DFT results

With r²SCAN, we obtain for Cs2HgTe2 [#139] an electron effective mass of 0.42 m_0.

In the lab, unstrained TiAu2 (C11b, I4/mmm) shows a = 3.419, c = 8.514 Å. Calculations on TiAu2 [#139] (-1.2% equibiaxial strain in (100)) with r²SCAN yield a length of lattice vector c of 8.485 angstrom, a mass density of 14.54 g/cm³, a mean nearest-neighbor separation of 2.804 angstrom, a shortest bond length from Au to its first coordination sphere of 2.799 angstrom, a longest Au–neighbour distance in the first coordination sphere of 2.843 angstrom and an out-of-plane strain ε⊥ for the (100) orientation of 2.152 %.

Calculations on LiFeCl6 [#2] with GGA-PBEsol yield a mass density of 2.860 g/cm³, a mean nearest-neighbor separation of 2.251 angstrom, an a-axis lattice constant of 5.890 angstrom, a b-axis lattice constant of 5.907 angstrom, a length of lattice vector c of 6.294 angstrom and a mean bond length between the Fe site and its 6 nearest neighbours of 2.213 angstrom.

Calculations on HfMo2PtS8 [#12] with r²SCAN yield an incompressibility of 51 GPa.

Calculations on TaIrPtNi [#47] with r2SCAN+rVV10 yield a ΔHf of -0.59 eV per atom.

Calculations on Er2Ni2Sn [#71] (constrained to the Y2Ni2Sn lattice) with HSE yield an electronic DOS in a window of about ±0.2 eV centered on the Fermi energy of 0.410 states/eV per atom, a spin polarisation near the Fermi level of 31.97 % and a maximum local spin moment of 3.074 Bohr magnetons.

When Ga (Cmcm) at ambient pressure is measured, the volume is 18.68 Å³/atom (257 K, diffraction). Calculations on Ga [#63] (at 12 gigapascals) with LDA yield a volume per atom of 15.3 Å³ per atom.

With HLE16, we obtain for Mn3ZnS2Te2 [Pm] (+1.2% shear strain between [001] and [010]) a net magnetic moment μ of 0.00 μB per atom.

With AM05, we obtain for In3AlAs4 [P3m1] a volume per atom of 27.2 Å³ per atom.

With LDA, we obtain for Cu6MgAl [P-6m2] (remark: doubtful: it includes the strain energy of another functional's geometry) a ΔHf of -0.13 eV per atom.

Calculations on TiNb7 [P4/mmm] with SevenNet-l3i5 (machine-learned potential) (remark: without LO-TO splitting) yield a highest-frequency Γ mode without LO–TO splitting of 201 cm⁻¹.

With LDA, we obtain for KMgAgTe2 [#119] a directional harmonic mean hole mass ⟨1/mh*⟩⁻¹ of 0.684 m_0.

With HSE, we obtain for AgLi2LaP2 [#164] (constrained to the NaLi2LaP2 lattice) a calculated smallest valence-to-conduction band gap at the same k-point of 1.022 eV.

With SCAN, we obtain for CsCl-type RhY (remark: doubtful) an electronic DOS in a window of about ±0.2 eV centered on the Fermi energy of 0.320 states/eV per atom and an average vF of 3.830 10⁵ m/s.

In experiments on NbGe2 (CrSi2 type, P6222), the band gap is 0 eV (metallic, no gap). Calculations on NbGe2 [#139] with BEEF-vdW yield a calculated VBM–CBM gap of 0.00 eV.

With r²SCAN, we obtain for Ru4Al3In9 [#1] (biaxially strained by +2.4% in the (001) plane, cell otherwise fixed) a calculated smallest valence-to-conduction band gap at the same k-point of 0.702 eV.

With HSE, we obtain for Ti3Mo [#65] an electronic DOS in a window of about ±0.2 eV centered on the Fermi energy of 1.025 states/eV per atom.

Calculations on InMnGaF6 [P312] (+1.5% biaxial strain in the (0001) plane) with PBEsol0 yield a lowest zone-center optical phonon frequency (negative if imaginary) of 51.04 cm⁻¹.

Calculations on HgSnN2 [#122] with LDA yield a calculated VBM–CBM gap of 0.00 eV.

With GGA-PBEsol, we obtain for AcCuOTe [#129] (-1% equibiaxial strain in (001)) (remark: without LO-TO splitting) a highest-frequency Γ mode without LO–TO splitting of 404 cm⁻¹.

With GGA-PBEsol, we obtain for Mg2Pb2S3Se [#160] a ΔHf of -0.80 eV per atom.

Calculations on Sr4GeSeI2 [#10] (constrained to the Sr4GeTeI2 lattice) with PBE0 yield a calculated VBM–CBM gap of 1.38 eV.

With rMS-RPBEl, we obtain for CsRb3N6I2 [#75] a calculated VBM–CBM gap of 4.36 eV.

With PET-OMat-S (machine-learned potential), we obtain for Sc2HfCu [#123] a lowest zone-center optical phonon frequency (negative if imaginary) of 103.3 cm⁻¹.